r2SCAN meta-GGA predicts that SmIr2P2 (No. 152) has a ρ_calc of 10.93 g/cm^3, an E_hull (compound itself excluded from the hull) of 48 meV atom⁻¹ and a Fermi-level density of states of 0.67 per eV per atom.
r2SCANh gives BaZn(CO3)2 (No. 167) a theoretical minimum direct band gap of 5.65 eV, a ρ_calc of 4.34 g/cm^3 and an E_hull (compound itself excluded from the hull) of 22 meV atom⁻¹.
r2SCAN+rVV10 predicts that zinc-blende CoSe has a ρ_calc of 5.54 g/cm^3 and an atomization energy per atom of 4.12 eV/atom. Measurements on CoSe (P63/mmc) find a density of 7.65 g/cm³ (288 to 298 K) and a cohesive energy of 721 kJ/mol (heats of formation).
r2SCAN+U predicts that Cr3VO6 (No. 146) has a bulk elastic modulus of 231 GPa.
r2SCAN+U gives Cs3NiSiO5 (No. 9) a cell volume per atom of 21.7 Å³/atom.
r2SCAN meta-GGA gives GdTe (No. 187) a formation energy of -1.60 eV/atom.
r2SCAN meta-GGA predicts that LaAuGa (No. 44) has a formation energy of -0.91 eV/atom.
r2SCAN meta-GGA predicts that Th2Mn3Os (P63/mmc) has a cell volume per atom of 19.4 Å³/atom.
r2SCAN+rVV10 predicts that Rb2TeI6 (No. 225) has a theoretical energy band gap of 1.38 eV. Experiment gives Rb2TeI6 (P4/mnc) an optical gap of 1.43 eV (optical).
r2SCAN meta-GGA predicts that CrNbVO6 (No. 8) has a largest atom-resolved magnetic moment of 2.36 μB, a magnetisation μ0M of 0.49 T and a lowest energy among non-FM spin configurations, referenced to FM of 6 meV per magnetic atom.
r2SCAN meta-GGA gives Co4NiGa (No. 174) a ρ_calc of 9.08 g/cm^3, an E_hull (compound itself excluded from the hull) of 108 meV atom⁻¹, an atomization energy per atom of 4.43 eV/atom and a Fermi-level density of states of 0.99 per eV per atom.
r2SCAN meta-GGA gives Hf3Ta2N4 (R-3m) (no spin) a shear modulus of elasticity of 104 GPa and a tensile modulus of 278 GPa.